Within HISS, FeC6N6H8O2 in C2/m (remark: doubtful) is found to have a theoretical largest eigenvalue gap in the neighborhood of the Fermi level of 4.584 eV.
Within SG4, Ba3Y4O9 in R3 is found to have a theoretical largest eigenvalue gap in the neighborhood of the Fermi level of 3.426 eV and a theoretical E_LUMO − E_HOMO of 3.426 eV. Measurements on it find a band gap of 5.59 eV (powder, diffuse reflectance).
An arsenic-for-nitrogen substitution in β-TaNO in P21/c (1 in every 16 substituted) was studied in r²SCAN, where its theoretical largest eigenvalue gap in the neighborhood of the Fermi level equals 1.374 eV and its theoretical E_LUMO − E_HOMO equals 1.374 eV. Experiment gives undoped TaNO (P21/c) a band gap of 2.4 eV.
A nitrogen-for-oxygen substitution (next to 3 Ge) in TiGeO4 in Pmmm (N doping level: 3.12%) was studied in HSEsol, where its theoretical largest eigenvalue gap in the neighborhood of the Fermi level equals 3.018 eV, its theoretical E_LUMO − E_HOMO equals 3.018 eV, its total spin magnetic moment of the cell equals 1 Bohr magnetons and its maximum atom-resolved spin moment equals 0.746 Bohr magnetons.
An ultrathin sheet of SbSeCl was studied in HSE06, where its theoretical largest eigenvalue gap in the neighborhood of the Fermi level equals 1.954 eV and its theoretical E_LUMO − E_HOMO equals 1.954 eV.
A gadolinium-for-vanadium substitution in zircon LuVO4 (1 in every 6 substituted) was studied in HSE06 (remark: doubtful), where its theoretical largest eigenvalue gap in the neighborhood of the Fermi level equals 1.566 eV. In experiments on undoped LuVO4 (I41/amd), the band gap is 3.76 eV (optical absorption).
A neutral selenium monovacancy (site 1 of 3) in HfPt2S3Se3 in P3m1 (supercell size: 36 atoms) was studied in HSE12, where its theoretical largest eigenvalue gap in the neighborhood of the Fermi level equals 0.632 eV and its theoretical E_LUMO − E_HOMO equals 0.632 eV.
Within evGW0@r2SCAN, SrNi2As2O8 in R-3 is found to have a theoretical largest eigenvalue gap in the neighborhood of the Fermi level of 4.774 eV and a theoretical E_LUMO − E_HOMO of 4.774 eV.